1. VFe2SnPb2 (Amm2): r²SCAN volume 20.3 Å³/atom
2. Mg2Ac2Ge2IBr (P2/m): rev-vdW-DF2 volume 32.2 Å³/atom
3. ZrNi2 (Fd-3m): GGA-PBEsol volume 13.5 Å³/atom [experimental value: volume 13.78 Å³/atom (diffraction)]
4. Zn3Ru2OsF18 (P3): SevenNet-0 (machine-learned potential) volume 13.9 Å³/atom